beta-indium(II) selenide (P6₃/mmc, #194) (at 0.5 GPa) was studied in PBE+D3(BJ), where its computed Eg^dir equals 0.419 eV. In the lab, InSe (P63/mmc) at ambient pressure shows a band gap of 1.28 eV.

Within revPBE, Cr₅P₄I₄ (P3m1, #156) (remark: doubtful: it includes the strain energy of another functional's geometry) is found to have a ΔEf of -0.04 eV per atom.

Li₂NbTaO₆ (R3, #146) was studied in GLLB-SC (remark: doubtful), where its me* equals 4.21 m₀.

Li₆CdO₄ (P4₂/nmc, #137) was studied in DFT-PBE, where its lowest optical phonon frequency at Γ (imaginary shown as negative) equals -71.50 cm⁻¹, its one-third of the trace of the high-frequency dielectric tensor equals 3.439, its polarization-averaged long-wavelength refractive index equals 1.854 and its ne − no equals -0.057.

Fe₃Co (Cmmm, #65) (+1.5% uniaxial strain along [010]) was studied in DFT (LDA), where its computed band gap Eg equals 0.00 eV.

A two-dimensional crystal of hafnium(IV) selenide (HfSe₂) (+1% biaxial strain in its plane) was studied in BLYP, where its CBM depth below vacuum equals 5.16 eV.

Within DFT-PBEsol, Ni₃Sn₄ (C2/m, #12) (+1.5% biaxial strain in the (001) plane) is found to have an average DOS within approximately ±0.2 eV of the Fermi level of 0.468 states/eV per atom.

V₄ZrN₅ (R3̄m, #166) was studied in DFT (LDA) (remark: doubtful: it includes the strain energy of another functional's geometry), where its ΔEf equals -1.49 eV per atom.